Simulation summary

compound	space group	case	theory	remark	result	expt.
Ga4AlP5 (11-20)	R3m	thickness t = 3.8 Å	revPBE	-	ionization energy 5.41 eV	-
ZrWAl6	C2/m	neutral H interstitial, under +1% of biaxial strain in the (001) plane ({101} on the underlying tetragonal axes), 24-atom cell	PBEsol	-	density of states within about 0.4 eV of the Fermi level 0.318 states/eV per atom	-
CdSbS2Cl	Pnma	(001) surface, 12.8 Å film	LDA	-	calculated band gap 0.70 eV	-
TiTaSi4 (010)	Amm2	thickness t = 7.1 Å	PBEsol	-	work function 4.71 eV	-
TaWGe2Si2	-	(100) film, about 8 Å thick (on the ordered crystal's own axes), with Sn for the outermost Ge	PBEsol	-	density of states within about 0.2 eV of the Fermi level 0.583 states/eV per atom	-
HfZr3O8	Pmm2	-	PBE	-	calculated widest gap near the Fermi level 4.227 eV; calculated gap between filled and empty levels 4.227 eV	-
hcp Zn	P63/mmc	(10-10) surface, 11.4 Å film	PBE+D3	-	density of states within about 0.4 eV of the Fermi level 0.278 states/eV per atom	-
TiMo3S8	P-6m2	neutral S interstitial, 36-atom supercell, referenced to the pure elements	PBE+D3(BJ)	-	formation energy 1.73 eV	-
HfSn2Se6	C2/m	-	PBE+D3(BJ)	-	lattice constant a 13.98 Å; lattice constant b 3.797 Å; lattice constant c 8.848 Å	-
Sb4SeTe5	C2/m	atomically thin sheet, 2 ML	LAK	-	ionization energy 4.67 eV	-
Cr2ICl2Br3	-	atomically thin sheet	PBE	-	ionization energy 6.22 eV	-
InGaNAs	P3m1	-	PET-OMat-S (machine-learned potential)	-	formation energy -0.10 eV/atom	-
Li3TlTe3	Pm-3m	Sn at the Tl position, on 1 of 8 sublattice sites	MACE-MPA-0 (machine-learned potential)	-	substitution energy -0.60 eV	-
magnesiochromite (MgCr2O4)	-	-	mBJ	not the ground state	calculated widest gap near the Fermi level 2.816 eV; calculated gap between filled and empty levels 2.816 eV	MgCr2O4 (Fd-3m): band gap = 2.98 eV (nanostructure)
AgPb (110)	Pm-3m	thickness t = 10.3 Å	revPBE	-	work function 3.96 eV	-
MnTe (110)	Fm-3m	thickness t = 3.9 Å	PBEsol	not the ground state	mean distance to the nearest neighbour 2.670 Å; distance between the film's outermost nuclei 2.567 Å; shortest distance between two atoms 2.670 Å	-
SnGeBi3SbSe8	-	sheet	PBEsol	-	mean distance to the nearest neighbour 2.790 Å; height between the outermost atoms 10.55 Å; lattice constant a 4.059 Å; lattice constant b 7.029 Å; mean distance from Bi to its 6 nearest neighbours 2.943 Å; mean distance from Sb to its 6 nearest neighbours 2.896 Å	-
WN (10-10)	P6_3/mmc	thickness t = 7.3 Å	PET-MAD-S 1.6 (machine-learned potential)	-	surface energy 0.99 J/m2	-
Hf2S3Se	P3m1	Sb at the S position (site 1 of 3), on 1 of 12 sublattice sites	HSE06	doubtful: the step to a band edge, which was taken from another method's bands, may not hold here	calculated gap between filled and empty levels 0.000 eV	-
Ga2Al2GeO8 (001)	C2/m	thickness t = 15.2 Å	r²SCAN+D3(BJ)	-	calculated smallest direct gap 2.159 eV	-
AlBN2	P-4m2	-	revPBE	doubtful: the cell and its end members may not have kept one structure	energy of mixing from BN and AlN in the F-43m structure 339.1 meV/atom	-
TaN (10-11)	P-62m	thickness t = 9.7 Å	PBEsol	-	density of states within about 0.2 eV of the Fermi level 0.358 states/eV per atom	-
BaSrF2I2	P21/m	(010) surface, 4.6 Å film	HSE06@PBE	-	ionization energy 7.00 eV	-
ThRu2Ge2 (100)	I4/mmm	thickness t = 6.4 Å	PBEsol	-	density of states within about 0.2 eV of the Fermi level 0.852 states/eV per atom	-